Computed values

Within GGA-PBEsol, ZnLiAl (P4mm) (on the lattice of ZnGaAl) is found to have a mean nearest-neighbour distance of 2.732 Å and an average of the 9 shortest interatomic distances from the Li site of 2.758 Å.

Within PBE+D3(BJ), TaSTe (R3m) (on the lattice of MoSTe) is found to have a mean nearest-neighbour distance of 2.549 Å and an average of the 6 shortest interatomic distances from the Ta site of 2.608 Å.

Within r2SCAN meta-GGA, Ge<sub>2</sub>Si (Imm2) (at 8 GPa) is found to have a hole effective mass m<sub>h</sub>* harmonically averaged over directions of 0.154 m_0.

ordered In<sub>0.25</sub>Ga<sub>0.75</sub>Se<sub>0.75</sub>S<sub>0.25</sub> (P3m1) (+2% biaxial strain in the (0001) plane) was studied in optB88-vdW (remark: doubtful: the gap is so narrow that the bands may be inverted), where its hole effective mass m<sub>h</sub>* harmonically averaged over directions equals 0.160 m_0.

When unstrained CuInO2 (3-layer polytype, R-3m) is measured, the highest zone-centre phonon is 678 cm⁻¹ (powder, Raman). Within r2SCAN meta-GGA, delafossite CuInO2 (R-3m) (-3% uniaxial strain along [0001], other dimensions held) (remark: without LO-TO splitting) is found to have a maximum zone-center phonon frequency (no LO-TO splitting) of 724 1/cm.

As measured, SrFCl (P4/nmm) has a volume of 19.74 Å³/atom (diffraction). matlockite-type SrFCl (P4/nmm) was studied in r2SCAN+D3(BJ), where its average volume per atom equals 19.5 Å3/atom.

Within AM05, SrAl<sub>2</sub>PbO<sub>6</sub> (I-42m) (on the lattice of SrAl2TiO6) (remark: doubtful: the gap is so narrow that the bands may be crossed or inverted) is found to have a calculated smallest direct gap of 0.121 eV.

Within r2SCAN meta-GGA, tetragonal Ruddlesden-Popper Sr<sub>3</sub>Hf<sub>2</sub>O<sub>7</sub> (I4/mmm) (at 6 GPa) is found to have a lattice parameter along the a axis of 4.047 Å, a c-axis lattice parameter of 20.62 Å, a density of 7.195 g/cc, a mean nearest-neighbour distance of 2.157 Å, a d<sub>min</sub>(Hf–first shell) of 2.024 Å and a longest Hf–X distance (X = first-shell neighbor) of 2.054 Å.

ordered ScGa<sub>0.5</sub>Al<sub>0.5</sub>O<sub>3</sub> (P-6m2) (-0.75% uniaxial strain along [1-100]) was studied in r2SCAN meta-GGA, where its lattice parameter along the a axis equals 3.238 Å, its c-axis lattice parameter equals 11.66 Å, its density equals 4.409 g/cc, its mean nearest-neighbour distance equals 1.935 Å, its d<sub>min</sub>(O–first shell) equals 1.856 Å and its longest O–X distance (X = first-shell neighbor) equals 2.132 Å.

Within MS2, Zr3Si5C8 (P-4) (+1% biaxial strain in the (100) plane) is found to have a calculated smallest direct gap of 0.607 eV.

Within DFT-LDA, LiFeNbO<sub>4</sub> (Imma) (+1.2% uniaxial strain along [100]) is found to have a longest Li–X distance (X = first-shell neighbor) of 1.985 Å and an average Poisson strain of -0.366 %.

ordered InSe<sub>0.75</sub>S<sub>0.25</sub> (P3m1) was studied in DFT-LDA, where its hole effective mass m<sub>h</sub>* harmonically averaged over directions equals 0.105 m_0.

Within HSE06@PBE, Hf<sub>2</sub>N<sub>2</sub>O (I4/mmm) is found to have a calculated band gap of 3.12 eV.

A two-dimensional structure of NaNbCl<sub>6</sub> was studied in HSE06@PBE, where its calculated smallest direct gap equals 3.997 eV.

MgScGaO<sub>4</sub> (R3m) (+3% uniaxial strain along [0001]) was studied in GGA-PBE (remark: doubtful), where its hole effective mass m<sub>h</sub>* harmonically averaged over directions equals 2.540 m_0.

Within GGA-PBEsol, Cd3MgS3Se (P3m1) is found to have a hole effective mass m<sub>h</sub>* harmonically averaged over directions of 0.366 m_0.

Mn3Co5 (Im-3m) was studied in PET-OMat-S (machine-learned potential) (remark: without LO-TO splitting), where its maximum zone-center phonon frequency (no LO-TO splitting) equals 300 1/cm.

Ba3Ca2Bi3 (P-4m2) was studied in r2SCAN meta-GGA (remark: doubtful: it includes the strain energy of another functional's geometry), where its ΔH<sub>f</sub> equals -0.77 eV/atom.

A sheet of HfSnSSe3 was studied in r2SCAN meta-GGA, where its electron affinity χ equals 6.14 eV.

Within PBE+D3(BJ), ordered CsGeBr<sub>1.5</sub>I<sub>1.5</sub> (Cm) (remark: doubtful: it includes the strain energy of another functional's geometry) is found to have a ΔH<sub>f</sub> of -1.25 eV/atom.

As measured, WO3 (P21/c) has a smallest direct gap of 3.5 eV (direct optical gap, photoelectrochemical). Within HSE06@PBE, hexagonal WO3 (P6/mmm) is found to have a calculated smallest direct gap of 2.913 eV.

Within MACE-MPA-0 (machine-learned potential), B2 NiAl (remark: without LO-TO splitting) is found to have a maximum zone-center phonon frequency (no LO-TO splitting) of 275 1/cm.

Pt1 Se4 V1 (P2/m, #10) was studied in DFT-LDA, where its total magnetic moment per atom equals 0.20 μB/atom.

TlInS<sub>2</sub>-III (+2% biaxial strain in the (11-20) plane) was studied in WC, where its strain energy equals 5.468 meV atom⁻¹ and its average in-plane stress (σ<sub>xx</sub> + σ<sub>yy</sub>)/2 (tensile > 0) equals 1.813 GPa.

In experiments on ZnO (P63mc), the transverse speed of sound is 2868 m/s, or 2.868 km/s (ceramic, conventionally sintered, extrapolated to zero porosity, ultrasonic velocity). In experiments on ZnO (hexagonal, point group 6mm, P63mc), the longitudinal speed of sound is 6400 m/s (single crystal, extensional mode). In experiments on ZnO (wurtzite, P63mc), the Debye temperature is 416 K (calorimetric, low-temperature limit). In experiments on ZnO (zincite, P63mc), the Poisson's ratio is 0.357. ZnO (F-43m) was studied in PBEsol+U, where its isotropic Poisson ratio (VRH) equals 0.367, its longitudinal wave velocity of the polycrystalline aggregate equals 5.968 km s⁻¹, its S-wave velocity of the polycrystalline material equals 2.738 km s⁻¹ and its elastic-constant Debye temperature T<sub>D</sub> equals 401.8 K.

Within GGA-PBE, Ba<sub>2</sub>GeTe<sub>3</sub> (P-3m1) is found to have a hole effective mass m<sub>h</sub>* harmonically averaged over directions of 1.891 m_0.

Within PBE+D3(BJ), SiPbN<sub>2</sub>F<sub>2</sub> (Cmmm) (remark: doubtful) is found to have an average volume per atom of 12.2 Å3/atom.

MnNiMo<sub>2</sub>O<sub>8</sub> (C2/m) was studied in PBE+U, where its ΔH<sub>f</sub> equals -1.96 eV/atom.

Experiment gives MgZn3O4 (alloy, P63mc) a band gap of 3.83 eV (film, optical absorption). MgZn3O4 (P3m1) (-3% biaxial strain in the (0001) plane) was studied in PBE+D4, where its calculated smallest direct gap equals 1.061 eV.

Within PET-OMat-S (machine-learned potential), ZnNi3O4 (R-3m) (+1% biaxial strain in the (0001) plane) is found to have a strain energy of 1.880 meV atom⁻¹ and an average in-plane stress (σ<sub>xx</sub> + σ<sub>yy</sub>)/2 (tensile > 0) of 3.108 GPa.

Ga<sub>3</sub>NAs<sub>2</sub> (P3m1) (-1% uniaxial strain along [0001]) was studied in GGA-PBE, where its average volume per atom equals 19.5 Å3/atom.

Ba<sub>3</sub>ZrTi<sub>2</sub>O<sub>9</sub> (Amm2) was studied in rigid-ion Morse (force field) (remark: doubtful), where its average volume per atom equals 13.5 Å3/atom.